Calculated properties

Compound, Space group, Case, Functional, Result, experiment
indium(I) iodide (InI), "Cmcm, No. 63", at 3 GPa, GLLB-SC, electron band mass 0.18 m0, -
TiSiC2, "P-4m2, No. 115", -, DFT (PBEsol), bulk modulus B0 189 GPa, -
alpha-lithium oxide, -, -2% biaxial strain in the (001) plane, DFT-LDA, "total energy per atom referenced to zero strain 5.372 meV per atom; average in-plane normal stress (+ tensile, − compressive) -5.336 GPa", -
zinc-blende CdTe, F-43m, -1.5% uniaxial strain along [001], r2SCAN meta-GGA, volume per atom 35 Å³/atom, unstrained CdTe (F-43m): volume 34.01 Å³/atom (diffraction)
sphalerite (zinc sulfide), -, -, DFT (PBEsol), polycrystalline shear modulus in the Voigt-Reuss-Hill approximation 34.54 GPa; polycrystalline Young's modulus (Hill) 90.58 GPa; single-crystal elastic constant C11 107.8 GPa; single-crystal elastic constant C12 66.07 GPa; single-crystal elastic constant C44 48.40 GPa, "shear modulus 31.5 GPa (sphalerite, 298 K), Young's modulus 74.5 GPa (Cleartran), C11 98.1 GPa (zinc blende), C12 65.3 GPa (zincblende, 300 K), C44 43.6 GPa (sphalerite, single crystal, 298 K)"
body-centered cubic vanadium, -, -1% biaxial strain in the (001) plane, DFT (PBEsol), volume per atom 13 Å³/atom, unstrained V (Im-3m): volume 13.72 Å³/atom (diffraction)
AlB2-type TiB2, P6/mmm, -, DFT (PBE), E_form -1.1 eV/atom, "formation enthalpy -328 kJ/mol (298 K, calorimetry)"
GaBP2, "P3m1, No. 156", +3% biaxial strain in the (0001) plane, HSE06@PBE, calculated electronic band gap 1.3 eV, -